Calculated properties

At the GGA-PBE level, Pt shows a bulk modulus of 251 GPa. Measurements on it find a bulk modulus of 278 GPa (compressibility).
According to GGA-PBEsol, TiNb4CN4 (C2/m) (+2% uniaxial strain along [100]) has a volume of 10.5 Å³ per atom.
According to GGA-PBEsol, GeBi2Se2Te2 (I-4m2) has a density of 7.129 g/cm³, a mean distance to the nearest neighbour of 2.916 Å, a lattice constant a of 5.938 Å, a lattice constant c of 11.94 Å and a mean distance from the Bi site to its 6 nearest neighbours of 2.983 Å.
At the GGA-PBE level, Li<sub>3</sub>Ge (Fm-3m, no. 225) (remark: without LO-TO splitting) shows a highest zone-center phonon of 389 cm⁻¹.
According to r²SCAN+rVV10, ordered InCl<sub>0.5</sub>I<sub>0.5</sub> (Amm2, no. 38) (ε_[010] = +1.5%, uniaxial) has a hole mass (harmonic mean over directions) of 0.306 m_e.
At the r²SCAN level, MnAsO<sub>4</sub>F (Pnma, no. 62) shows a largest spin moment on one atom of 2.840 μB.
At the GGA-PBE level, SnC3Si (R3m) shows a hole mass (harmonic mean over directions) of 0.362 m_e.
At the GGA-PBE level, ordered CaW<sub>0.5</sub>Mo<sub>0.5</sub>O<sub>4</sub> (C2, no. 5) (under biaxial strain of -1% in the (010) plane) shows a calculated band gap of 3.22 eV.
At the GGA-PBE level, BaPbTi<sub>2</sub>O<sub>6</sub> (Amm2, no. 38) shows a calculated smallest direct gap of 2.473 eV.
At the LDA level, hexagonal close-packed Ti shows a volume of 16.1 Å³ per atom. Experimentally, Ti (P63/mmc) has a volume of 17.66 Å³/atom (diffraction).
At the GGA-PBE level, WC-type NbN (P-6m2, no. 187) shows a density of states within about 0.2 eV of the Fermi level of 0.113 states/eV per atom and an energy relative to the P63/mmc structure of -190.7 meV/atom.
According to LDA, a sheet of V<sub>3</sub>S<sub>2</sub>Se<sub>4</sub> has a density of states within about 0.2 eV of the Fermi level of 0.719 states/eV per atom, a spin polarisation near the Fermi level of -10.21 % and a largest spin moment on one atom of 0.474 μB.
According to PET-OMat-S+D3(BJ) (machine-learned potential), YSc<sub>3</sub>AlN<sub>5</sub> (Cm, no. 8) has a volume of 11.4 Å³ per atom.
According to MS2, Re2MoO9 (Cmmm) (remark: doubtful: it includes the strain energy of another functional's geometry) has a formation energy of -1.68 eV per atom.
According to PET-OMat-S (machine-learned potential), ordered Ta<sub>0.5</sub>Nb<sub>0.5</sub>MoAs<sub>2</sub> (Pm, no. 6) (under biaxial strain of -3.6% in the (001) plane) has an energy relative to the unstrained cell of 30.60 meV/atom and a mean in-plane stress, positive in tension of -7.888 GPa.
According to GGA-PBE, ordered In<sub>2</sub>Si<sub>0.5</sub>Ge<sub>1.5</sub>O<sub>7</sub> (R-3m, no. 166) (ε_[1-100] = -1%, uniaxial) has an energy relative to the unstrained cell of 0.634 meV/atom and a uniaxial stress, positive in tension of -1.918 GPa.
At the GGA-PBEsol level, KRbMn<sub>2</sub>O<sub>3</sub> (R-3m, no. 166) (remark: not the ground state) shows a density of states within about 0.2 eV of the Fermi level of 0.527 states/eV per atom, a spin polarisation near the Fermi level of -11.04 % and a largest spin moment on one atom of 3.609 μB.
According to GGA-PBE, TiMoCoAl<sub>5</sub> (P4/mmm, no. 123) (ε_[100] = +0.5%, uniaxial) has a volume of 14.7 Å³ per atom.
At the MS2 level, a sheet of ordered MoSe<sub>1.5</sub>S<sub>0.5</sub> (remark: doubtful) shows an ionization energy of 5.79 eV.
According to PW91, a sheet of GaS (uniaxial strain of -0.8% parallel to the shortest primitive vector) has an electron affinity of 4.05 eV.
According to GGA-PBEsol, wurtzite BP has a density of 3.005 g/cm³, a mean distance to the nearest neighbour of 1.952 Å, a lattice constant a of 3.180 Å, a lattice constant c of 5.275 Å and a mean distance from the P site to its 4 nearest neighbours of 1.957 Å. In experiments on BP (cubic, F-43m), the density is 2.9 g/cm³ (298 K).
According to revPBE, CsNaHI (P4mm, no. 99) has a volume of 41.0 Å³ per atom.
According to GGA-PBE, Ga3AlAs4 (P3m1) has a lattice constant a of 4.062 Å, a lattice constant c of 13.37 Å, a density of 4.658 g/cm³, a mean distance to the nearest neighbour of 2.491 Å, a shortest distance from Al to its first shell of neighbours of 2.483 Å and a longest distance from Al to its first shell of neighbours of 2.494 Å.
At the LDA level, ordered Sn<sub>0.25</sub>Ge<sub>0.75</sub>Se (Pm, no. 6) (under biaxial strain of -1.5% in the (001) plane) (remark: doubtful: the gap is so narrow that the bands may be inverted) shows an electron effective mass of 0.20 electron masses.